C17H12MnNO4 (space group P-1)
functional: HSE
calculated minimum direct energy gap: 3.35 eV
calculated E_g^SOC: 3.34 eV

monoclinic Zn2NiWO6 (space group P21/c)
functional: HSE
calculated minimum direct energy gap: 3.67 eV
calculated E_g^SOC: 3.52 eV

triclinic C7H9CoNO7 (space group P-1)
functional: r²SCAN+U+rVV10
calculated minimum direct energy gap: 3.00 eV

monoclinic Cs2Ag2CaCl6 (space group C2/m)
functional: HSE
calculated minimum direct energy gap: 4.52 eV
calculated E_g^SOC: 4.40 eV

Fe-1212 (Sr2YCu2FeO7) (space group Ima2)
functional: HSE
calculated minimum direct energy gap: 3.16 eV

Rb2CuPtO4 (space group Amm2)
functional: HSE
calculated minimum direct energy gap: 1.54 eV

monoclinic KFe(SO4)F
functional: HSE
calculated minimum direct energy gap: 4.12 eV

HfNCl (space group R-3m)
functional: HSE
calculated minimum direct energy gap: 3.64 eV
calculated E_g^SOC: 3.19 eV
calculated smallest direct gap including spin–orbit coupling (SOC): 3.62 eV
measured: smallest direct gap 4.0 eV (powder, optical spectroscopy), band gap 3.5 eV (β, indirect, approximate)

monoclinic OsBr3Cl (space group Cc)
functional: r²SCAN+rVV10
calculated minimum direct energy gap: 0.19 eV
calculated E_g^SOC: 0.15 eV

2H-cesium nickel fluoride
functional: HSE
calculated minimum direct energy gap: 6.19 eV

triclinic FeTc2F8 (space group P-1)
functional: HSE
calculated minimum direct energy gap: 2.15 eV

stillwellite-type PrGeBO5 (space group P31)
functional: GW (G0W0 from r²SCAN)
remark: 4f levels left out
calculated minimum direct energy gap: 7.18 eV
Z_VBM: 0.80
QP renormalization factor Z_CBM: 0.84

BaSc2Si3O10 (space group P21/m)
functional: GW (G0W0 from r²SCAN)
calculated minimum direct energy gap: 8.36 eV
Z_VBM: 0.79
QP renormalization factor Z_CBM: 0.80
calculated E_g^SOC: 8.31 eV
calculated smallest direct gap including spin–orbit coupling (SOC): 8.36 eV

tetragonal PtAlTaO6 (space group P42nm)
functional: HSE
calculated minimum direct energy gap: 2.98 eV
calculated E_g^SOC: 2.83 eV
calculated smallest direct gap including spin–orbit coupling (SOC): 3.05 eV

triclinic Ag2PbNpBr8 (space group P-1)
functional: r²SCAN+U
calculated minimum direct energy gap: 0.97 eV
calculated E_g^SOC: 0.94 eV

monoclinic BeIn2I4 (space group P21)
functional: r²SCAN+rVV10
calculated minimum direct energy gap: 2.65 eV
calculated E_g^SOC: 2.44 eV